Calculated properties

At the DFT (LDA) level, cubic lanthanum boride (LaB₆) [Pm-3m] shows a B_0 of 190 GPa. In experiments on it, the bulk modulus is 164 GPa (CaB6 type).

At the PBE+D3 level, rock-salt CsH [Fm-3m] shows a B_0 of 10 GPa. In experiments on it, the bulk modulus is 8 GPa (powder, high-pressure X-ray diffraction).

At the BLYP level, orthorhombic sodium magnesium fluoride (NaMgF₃) [Pnma] shows a B_0 of 66 GPa. Experiment gives NaMgF3 (Pnma) a bulk modulus of 75.7 GPa (perovskite, 298 K, adiabatic, Voigt-Reuss-Hill average).

According to MS2, cubic rhodium antimonide (RhSb₃) [Im-3] has a B_0 of 100 GPa. In the lab, it shows a bulk modulus of 95 GPa (skutterudite, powder, 298 K, Birch fit below 10 GPa, B0' fixed at 6, high-pressure XRD).

At the HSEsol level, rhombohedral calcium nitride (Ca₂N) [R-3m] shows a B_0 of 38 GPa. In experiments on Ca2N (R-3m), the bulk modulus is 45 GPa (synchrotron powder XRD in a diamond-anvil cell at room temperature).

According to PBE0, tetragonal WSi₂ has a B_0 of 245 GPa. In the lab, it shows a bulk modulus of 222 GPa.

According to revPBE, hexagonal CrH has a B_0 of 239 GPa. When it is measured, the bulk modulus is 248 GPa (298 K, DAC XRD compression).

At the DFT (LDA) level, D03 Fe₃Ga shows a B_0 of 216 GPa.